DFT results

Compound & Symmetry & System & Method & Result & expt. \\
\hline
CaClNSr & Imma & - & DFT-HSE06 & theoretical smallest direct gap 2.45 eV & - \\
BiCo$_3$Sn$_2$TaVZr & Cm & - & DFT-HSE06 & theoretical smallest direct gap 1.59 eV & - \\
ZnBe2Te3 & Cc & - & DFT-HSE06 & theoretical smallest direct gap 3.14 eV; theoretical band gap including spin-orbit coupling 2.46 eV & - \\
BMg$_2$N$_3$Zn & P6$_3$/mmc & - & DFT-HSE06 & theoretical smallest direct gap 2.10 eV & - \\
Al$_6$Mg$_6$O$_{20}$SrTi$_2$ & R$\bar{3}$ & - & r2SCAN+U & theoretical smallest direct gap 4.04 eV; theoretical band gap including spin-orbit coupling 4.01 eV & - \\
CdRb$_2$SnTe$_4$ & I$\bar{4}$2m & - & DFT-HSE06 & theoretical smallest direct gap 1.83 eV; theoretical band gap including spin-orbit coupling 1.27 eV & - \\
AlAsSeZn & R3m & - & DFT-HSE06 & theoretical smallest direct gap 2.48 eV; theoretical band gap including spin-orbit coupling 2.36 eV & - \\
BiCuS$_3$Sr & Cmcm & - & DFT-HSE06 & theoretical smallest direct gap 2.41 eV & - \\
CaF$_6$Sn & P$\bar{3}$1c & - & DFT-HSE06 & theoretical smallest direct gap 7.81 eV & - \\
GaMo$_3$Te$_3$ & P$\bar{3}$ & - & DFT-HSE06 & theoretical smallest direct gap 0.36 eV & - \\
Be$_4$CuISeTe$_3$ & P1 & - & DFT-HSE06 & theoretical smallest direct gap 3.01 eV; mass density 5.14 g cm⁻³; E$_{compound}$ − E$_{competing}$ phases 78 meV/atom & - \\
Al$_2$Mg$_9$P$_8$ & Cc & - & DFT-HSE06 & theoretical smallest direct gap 1.98 eV & - \\
SSeSi & P2$_1$/c & - & DFT-HSE06 & theoretical smallest direct gap 3.59 eV & - \\
CrO$_2$Rb & R$\bar{3}$m & - & DFT-HSE06 & theoretical smallest direct gap 4.26 eV & - \\
V2O5 & Pmc21 & - & DFT-r2SCAN & theoretical smallest direct gap 1.71 eV & V2O5 (Pmmn): smallest direct gap = 2.3 eV (powder, diffuse reflectance) \\
O$_4$SiTh & Ia$\bar{3}$d & - & DFT-r2SCAN & theoretical smallest direct gap 2.81 eV & - \\
beta-Ga2O3 & C2/m & - & DFT-r2SCAN & theoretical smallest direct gap 3.05 eV & smallest direct gap = 4.9 eV (β, ARPES) \\
wurtzite AlAs & P63mc & - & HSE06+D3 & theoretical smallest direct gap 2.63 eV; theoretical band gap including spin-orbit coupling 2.27 eV; mass density 3.82 g cm⁻³; E$_{compound}$ − E$_{competing}$ phases 7 meV/atom & AlAs (F-43m): band gap = 2.16 eV (approximate), density = 3.79 g/cm³ (298 K); AlAs (zincblende, F-43m): smallest direct gap = 3.02 eV (300 K) \\
Mg$_{10}$Mn$_3$O$_{16}$ & C2/m & - & r2SCANh & theoretical smallest direct gap 3.80 eV; mass density 3.83 g cm⁻³; E$_{compound}$ − E$_{competing}$ phases 17 meV/atom & - \\
Ba$_2$O$_6$ReTl & R$\bar{3}$ & - & DFT-HSE06 & theoretical smallest direct gap 2.29 eV & - \\
CsAsS6 & Pmn21 & no spin & r2SCAN+rVV10 & theoretical smallest direct gap 2.30 eV & - \\
Al$_7$AuO$_{48}$W$_{12}$ & P1 & - & DFT-HSE06 & theoretical smallest direct gap 3.04 eV; theoretical band gap including spin-orbit coupling 3.06 eV & - \\
Hf$_2$O$_2$SSe & P2$_1$ & - & DFT-HSE06 & theoretical smallest direct gap 4.30 eV & - \\
Li$_7$NbO$_6$ & R3 & - & DFT-HSE06 & theoretical smallest direct gap 5.70 eV; mass density 3.10 g cm⁻³; E$_{compound}$ − E$_{competing}$ phases 37 meV/atom & - \\